Calculated properties

* PtNiSi (space group P3m1), (11-20) slab, slab thickness = 7.8 Å: RPBE workfunction 4.66 eV
* ordered Hf0.5Ti0.5N (space group P4/mmm), (110) slab, slab thickness = 4.4 Å: rev-vdW-DF2 workfunction 2.80 eV
* Hf2Zr2N3 (space group R3m), (11-20) slab, slab thickness = 4.8 Å: DFT (PBE) workfunction 3.37 eV
* MoSeTe (space group Pmn21), 2D sheet, N = 4 layers: DFT-LDA (remark: doubtful) workfunction 5.10 eV
* hexagonal palladium silicide, (10-10) slab, slab thickness = 11.2 Å: revPBE workfunction 4.46 eV [measured: Pd2Si (P-62m): work function = 5.1 eV (approximate mid-value of reported values)]
* rhombohedral graphite (carbon), 2D sheet, N = 3 layers: DFT-LDA workfunction 4.46 eV [measured: C (graphene monolayer on H-terminated SiC, P63/mmc): work function = 4.79 eV (monolayer, film, frequency-modulated Kelvin probe force microscopy)]
* Zr3CN (space group R-3), (0001) slab, slab thickness = 15.8 Å: DFT (PBEsol) workfunction 4.64 eV
* vanadium digermanide (space group P6222), (0001) slab, slab thickness = 6.6 Å: DFT-LDA workfunction 4.53 eV
* B1 hafnium nitride, (001) slab, slab thickness = 13.5 Å: DFT-LDA workfunction 2.64 eV [measured: HfN (Fm-3m): work function = 3.7 eV]
* AgNiAl (space group I4mm), (110) slab, slab thickness = 8.5 Å: DFT (PBE) workfunction 4.66 eV
* TiNbRu4Al2 (space group R-3m), (10-10) slab, slab thickness = 6.3 Å: r2SCAN meta-GGA workfunction 4.19 eV
* ordered W0.5Mo0.5 (space group Cmme), (110) slab, slab thickness = 7.7 Å: PBE+rVV10L workfunction 4.42 eV
* Mg2ZnPd (space group Fm-3m), (110) slab, slab thickness = 4.6 Å: r2SCAN meta-GGA workfunction 3.71 eV
* ordered Sc0.8In0.2N (space group C2/m), (100) slab, slab thickness = 9.2 Å: r2SCAN meta-GGA workfunction 3.45 eV
* PdNiGe2 (space group Pmn21), (100) surface, 5.3 Å film: DFT (PBEsol) workfunction 4.43 eV
* Ag2NiSn (space group Pmn21), (100) slab, slab thickness = 4.6 Å: r2SCAN meta-GGA workfunction 4.33 eV
* VSn3S8 (space group P-3m1), sheet, 1 layer: DFT-LDA (remark: doubtful: the cell's symmetry or starting geometry may have kept it from a lower structure) workfunction 6.45 eV
* TiTaSi4 (space group P21/m), (010) slab, slab thickness = 5.4 Å: DFT-LDA workfunction 4.58 eV
* TiMoN2 (space group P-6m2), (11-20) slab, slab thickness = 5.7 Å: DFT-LDA workfunction 3.96 eV
* HfNbCN (space group R3m), (11-20) slab, slab thickness = 6.4 Å: DFT (PBEsol) workfunction 3.39 eV
* CdCl2-type cobalt chloride, 2D sheet, 1-layer slab: PBE+U workfunction 7.08 eV
* MoGeSi (space group I4mm), (110) slab, slab thickness = 6.8 Å: DFT-LDA workfunction 4.47 eV
* TiNiGe2 (space group Pmn21), (100) slab, slab thickness = 7.8 Å: DFT (PBE) workfunction 4.28 eV
* LiC6 (space group P6/mmm), (10-10) slab, slab thickness = 14.9 Å: DFT-LDA workfunction 5.73 eV